## tetragonal ZnLiPSe$_4$ (I$\bar{4}$, tetragonal), lattice fixed to that of LiZnPS$_4$
r²SCAN0 results
calculated energy band gap: 3.19 eV

## monoclinic La$_2$Ca$_3$ (C2/m, monoclinic)
HSE06 results
calculated energy band gap: 0.00 eV

## cubic RhAsSe (P2$_1$3, cubic)
HSE06 results
calculated energy band gap: 1.52 eV

## tetragonal PdPt$_2$Ni (P4/mmm, tetragonal)
r²SCAN+SOC results
calculated energy band gap: 0.00 eV

## tetragonal CsHI$_2$ (I4/mcm, tetragonal)
LDA results
calculated energy band gap: 3.68 eV

## rhombohedral Ga$_5$In$_2$P$_7$ (R3m, rhombohedral)
HSEsol results
calculated energy band gap: 1.73 eV

## 3R-tungsten disulfide, -2.4% axial strain in the [1$\bar{1}$00] direction
optB86b-vdW results
calculated energy band gap: 1.06 eV
measured: unstrained WS2 (3R, R3m): optical gap = 2.07 eV

## ZrTiSe2Te2 (P2/m)
vdW-DF3-opt2 results
calculated energy band gap: 0.00 eV

## cubic SiF$_3$ (Fm$\bar{3}$m, cubic)
WC results
calculated energy band gap: 3.99 eV

## orthorhombic PdKCsCl$_4$ (Pmmm, orthorhombic), biaxial ε$_∥$ = -3%, (001) plane
B3PW91 results
calculated energy band gap: 3.48 eV

## PtTe (R-3m), +0.8% biaxial strain in the (0001) plane
HISS results
calculated energy band gap: 0.00 eV
measured: unstrained PtTe (R-3m): band gap = 0 eV (a metal, no gap)

## hexagonal Sc$_3$Si (P6$_3$/mmc, hexagonal)
HSE06 results
calculated energy band gap: 0.00 eV

## Cu3Au-type Pd$_3$Mn
r2SCAN results
calculated energy band gap: 0.00 eV

## Ni2Zn2Ge (P-3m1)
r²SCAN-L results
calculated energy band gap: 0.00 eV

## triclinic AlInLi$_2$SeS$_3$ (P1, triclinic)
HSE06 results
calculated energy band gap: 3.75 eV

## trigonal SnGe (P$\bar{3}$m1, trigonal), under 2 GPa
r²SCAN+SOC results
calculated energy band gap: 0.00 eV

## monoclinic AuAg$_2$Pt$_3$Ca$_3$Sr$_3$ (C2, monoclinic), biaxial ε$_∥$ = -1.2%, (100) plane
rVV10 results
calculated energy band gap: 0.00 eV

## orthorhombic InAu$_2$ (Cmcm, orthorhombic)
HSE12 results
calculated energy band gap: 0.00 eV

## hexagonal diamond silicon (P6$_3$/mmc, hexagonal)
HSE06 results
calculated energy band gap: 0.99 eV
measured: band gap = 1.2 eV (4-layer polytype, optical transmission)

## Ir (I4/mmm)
HSE06 results
calculated energy band gap: 0.00 eV
measured: Ir (Fm-3m): band gap = 0 eV (a metal, no gap)

## rhombohedral Al$_5$Ga$_2$P$_7$ (R3m, rhombohedral), lattice fixed to that of Ga$_2$Al$_5$As$_7$
revTPSS results
calculated energy band gap: 1.63 eV

## BaSrNi4 (Immm)
PBEsol results
calculated energy band gap: 0.00 eV

## tetragonal Ag$_2$RuSc$_3$ (P4/mmm, tetragonal), -1% axial strain in the [001] direction
LAK results
calculated energy band gap: 0.00 eV

## cubic HgMg$_3$O$_4$ (P$\bar{4}$3m, cubic)
HSE06 results
calculated energy band gap: 2.38 eV